First-principles data

[GGA-PBEsol] ZnGeN2 (R3m): V/N = 11.5 Å³ per atom [expt.: ZnGeN2 (Pna21): volume 11.40 Å³/atom (diffraction)]